compound & symmetry & functional & result & measured \\
\hline
spinel mercury chromium selenide & - & r²SCAN+D4 & cell parameter a 10.782 angstrom & a = 10.753 Å (cubic) \\
α-SnSe & Pnma & PBE & cell parameter a 11.750 angstrom; b 4.198 angstrom; unit cell dimension c 4.591 angstrom & a = 11.501, b = 4.153, c = 4.445 Å (orthorhombic Pnma layered, 295 K, earlier experimental crystal structure, on the paper's own axes) \\